Simulation summary

chalcopyrite AgInSe2 (I-42d) | DFT (PBEsol) | elastic constant C44: 19.86 GPa | Poisson's ratio (Hill average): 0.378 | longitudinal speed of sound in a polycrystal: 3.555 km/s | transverse speed of sound in a polycrystal: 1.572 km/s | elastic Debye temperature: 175.4 K; vs measured: longitudinal speed of sound = 3.3 km/s (by ultrasonic resonance interference, on a polycrystal), transverse speed of sound = 1.515 km/s (tetragonal chalcopyrite, ceramic, ultrasonic resonance interference), Debye temperature = 138 K (chalcopyrite, single crystal)